First-principles data

With rSCAN, we obtain for Sc₃Se₂S [Immm, #71] (-1% uniaxial strain along [001]) an average DOS within approximately ±0.2 eV of the Fermi level of 0.508 states/eV per atom.
Calculations on Ca3TaN3 [Cmcm] with DFT-PBEsol yield a heat of formation of -1.14 eV atom⁻¹.
Calculations on beta-molybdenum digermanide [I4/mmm, #139] (-3.6% uniaxial strain along [100]) with DFT-PBEsol (remark: without LO-TO splitting) yield a maximum zone-center phonon frequency (no LO-TO splitting) of 264 1/cm.
Calculations on Ba₂MgCdGa₆ [C222, #21] with DFT-PBEsol yield a bulk modulus of 50 GPa.
With r2SCAN+rVV10, we obtain for Ba₂SrPbPt₂O₆ [Cm, #8] a heat of formation of -1.93 eV atom⁻¹.
With r2SCAN+rVV10, we obtain for Ba2NiPdO6 [P-3m1] a heat of formation of -1.86 eV atom⁻¹.
With hybrid DFT (HSE06), we obtain for HfNi₆Sn [P-6m2, #187] a heat of formation of -0.28 eV atom⁻¹.
With rev-vdW-DF2, we obtain for Sn3Si5 [R3m] (remark: without LO-TO splitting) a maximum zone-center phonon frequency (no LO-TO splitting) of 450 1/cm.
With HSE12, we obtain for PdNiCuIn [I-4m2, #119] a volume per atom of 14.2 Å^3/atom.
Calculations on MgZn₃S₂Se₂ [Amm2, #38] with PBEsol+D3(BJ) (remark: doubtful: it includes the strain energy of another functional's geometry) yield a heat of formation of -0.86 eV atom⁻¹.
Calculations on K₂AgRhF₆ [Fm-3m, #225] with hybrid DFT (HSE06) yield a calculated bandgap of 3.71 eV.
With hybrid DFT (HSE06), we obtain for Mg₂Bi₃As [C2, #5] a heat of formation of -0.18 eV atom⁻¹.
With PET-OMat-S (machine-learned potential), we obtain for Ti₃Pd₃GeSi₂ [P-62m, #189] a GH of 60.61 GPa, a Young's modulus E in the Hill approximation of 160.8 GPa, a C11 of 226.2 GPa, a C12 of 112.0 GPa, a C13 of 130.4 GPa and a C33 of 196.2 GPa.
Calculations on Ga₂TeSe [P-6m2, #187] (+2.4% uniaxial strain along [11-20]) with DFT (LDA) yield a volume per atom of 26.2 Å^3/atom.
Calculations on Ag2HgGeTe2S2 [C2] with DFT (r2SCAN) yield a crystallographic density Dx of 6.189 g/cc, a mean nearest-neighbor separation of 2.462 Å, an a-axis length of 13.40 Å, a lattice parameter b of 5.973 Å, a c of 5.967 Å and a conventional unit cell angle β of 114.8 degrees.
Calculations on Hg₃As₂I₂ [C2/m, #12] with r2SCAN+D3(BJ) (remark: without LO-TO splitting) yield a maximum zone-center phonon frequency (no LO-TO splitting) of 227 1/cm.
Calculations on indium monotelluride [R3m, #160] (-1.5% biaxial strain in the (0001) plane) with PET-MAD-S 1.6+D3(BJ) (machine-learned potential) yield a volume per atom of 34.5 Å^3/atom. Experiment gives unstrained InTe (Fm-3m) a volume of 29.22 Å³/atom (diffraction).
With DFT-PBEsol, we obtain for KCa₂InCl₆ [R3, #146] a calculated bandgap of 3.66 eV.
Calculations on Mn₂Fe₂HfZrSi₄ [C222, #21] (+1.8% shear strain between [010] and [001]) with DFT-PBEsol yield an average DOS within approximately ±0.2 eV of the Fermi level of 0.610 states/eV per atom, a spin polarization near EF of -33.32 %, a largest local spin magnetic moment μ_spin of 1.923 μB, a total energy per atom referenced to zero strain of 1.319 meV/atom and a tangential stress of 1.759 GPa.
With hybrid DFT (HSE06), we obtain for Mg4GeS5 [I4] a calculated bandgap of 2.13 eV.
Calculations on Cd₂Be₄S₃Se₃ [P3m1, #156] with DFT-PBEsol yield a conduction-band effective mass of 0.26 m_0.
With HISS, we obtain for KAuSe₂ [P4/mbm, #127] (-1% biaxial strain in the (100) plane) a calculated bandgap of 2.11 eV.
With hybrid DFT (HSE06), we obtain for YAlSi [P4/nmm, #129] an average DOS within approximately ±0.2 eV of the Fermi level of 0.413 states/eV per atom.
With DFT-PBEsol, we obtain for YMoN₃ [Ama2, #40] (+1.5% biaxial strain in the (010) plane, other dimensions held) a total energy per atom referenced to zero strain of 6.502 meV/atom and a mean biaxial stress (tension positive) of 4.648 GPa.
With DFT-PBEsol, we obtain for ZrNiCu [I4mm, #107] (on the lattice of TiNiCu) a lowest q = 0 optical phonon frequency ν_opt (minus sign if imaginary) of 228.1 1/cm.
Calculations on InAlZn₂ [P4/mmm, #123] (on the lattice of InAlSn2) with DFT-PBEsol yield a ρλ perpendicular to the c-axis of 6.994 10⁻¹⁶ Ω m² and a ρλ along the c-axis of 9.320 10⁻¹⁶ Ω m².
Calculations on BaPd2Al [P63/mmc] with SevenNet-l3i5 (machine-learned potential) yield a GH of 15.69 GPa, a Young's modulus E in the Hill approximation of 43.16 GPa, a C11 of 86.97 GPa, a C12 of 45.04 GPa, a C13 of 45.25 GPa and a C33 of 76.22 GPa.
With DFT-PBEsol, we obtain for CsK₃Au₂Bi₂ [Pm, #6] a heat of formation of -0.39 eV atom⁻¹.
Calculations on digallium pentatelluride [I4/m, #87] (+2.4% biaxial strain in the (001) plane) with DFT (r2SCAN) yield an a-axis length of 8.338 Å, a c of 6.869 Å, a crystallographic density Dx of 5.406 g/cc, a mean nearest-neighbor separation of 2.710 Å, a shortest bond length from Ga to its first coordination sphere of 2.653 Å and a maximum first-shell bond length around gallium of 2.653 Å. Experiment gives unstrained Ga2Te5 (I4/m) a = 7.913, c = 6.848 Å (X-ray diffraction). Experiment gives unstrained Ga2Te5 (tetragonal, I4/m) a density of 5.85 g/cm³.
With DFT (r2SCAN), we obtain for Hf₂Ta₃WC₆ [P-3m1, #164] an average DOS within approximately ±0.4 eV of the Fermi level of 0.291 states/eV per atom.
With DFT-PBEsol, we obtain for SiGe₉ [I-4m2, #119] a lowest q = 0 optical phonon frequency ν_opt (minus sign if imaginary) of 61.06 1/cm.
Calculations on LuGeNO₂ [Imma, #74] with hybrid DFT (HSE06) yield a heat of formation of -1.78 eV atom⁻¹.